1. HfGeO4 (P2/c): PBE+U (remark: doubtful) hole effective mass (harmonic mean over directions) 2.622 mₑ
2. MgZn2Si3N6 (P31m): WC alloy formation enthalpy from the P3m1 parent compounds ZnSiN2 and MgSiN2 -6.525 meV/atom
3. Ti2GeSi3 (C2221), (110) surface, 11.9 Å film: PBEsol work function Φ 4.8 eV
4. alpha-GaPO4 (P3121): r²SCAN volume 13 Å³ per atom [measured: volume = 12.74 Å³/atom (293 K, diffraction)]
5. ordered Ge0.75Si0.25O2 (C2/m), Ga_Ge defect (site 1 of 2), doped with 11.1% gallium: PBE a-axis lattice constant 8.849 Å, lattice parameter b 5.728 Å, lattice constant c 4.440 Å, average distance from the impurity site to the 6 nearest atoms 1.971 Å, per-atom volume change ΔV/V0 0.814 %
6. ordered Al0.75Ga0.25Te (I-42m): AM05 heat of formation -0.1 eV/atom
7. MnCo2ZnF8 (Pm): SevenNet-0 (machine-learned potential) bulk modulus 84 GPa
8. beta-LiPb: PBE+D3(BJ) near-Fermi-level density of states (DOS, window half-width ≈ 0.4 eV) 0.335 states/eV per atom
9. BaSrMgTeO6 (F-43m), V_Mg^{×} defect, 40 atoms per supercell, pure elements as reference: SCAN (remark: doubtful: it includes the strain energy of another functional's geometry) defect formation enthalpy ΔHf 9.3 eV
10. AuCuSn2 (P3m1): SevenNet-0 (machine-learned potential) bulk modulus 75 GPa
11. TaNbN (P4/nmm), (100) surface, 6.3 Å film: PET-MAD-S 1.6 (machine-learned potential) surface energy 2.9 J/m2
12. Cd3S2Se (P3m1), (11-20) slab, thickness t = 6.4 Å: PBE VBM depth below vacuum 5.8 eV
13. BiSbSeTe2 (C2/m): MACE-MPA-0+D3(BJ) (machine-learned potential) volume 31 Å³ per atom
14. orthorhombic PtSi (Pnma), Ag substituting for Pt, 25% Ag: PBEsol a-axis lattice constant 5.647 Å, lattice parameter b 3.608 Å, lattice constant c 6.017 Å, average distance from the impurity site to the 10 nearest atoms 2.722 Å, per-atom volume change ΔV/V0 2.909 %
15. Be2Cd3S4Te (I-4m2), (100) slab, thickness t = 7.7 Å: PBEsol mean nearest-neighbor separation 2.274 Å, z_max − z_min of the slab's atomic positions 6.711 Å, min. internuclear distance 2.038 Å
16. IrPt2Ni5Si8 (Pm): PBEsol a-axis lattice constant 7.793 Å, lattice parameter b 3.410 Å, lattice constant c 7.795 Å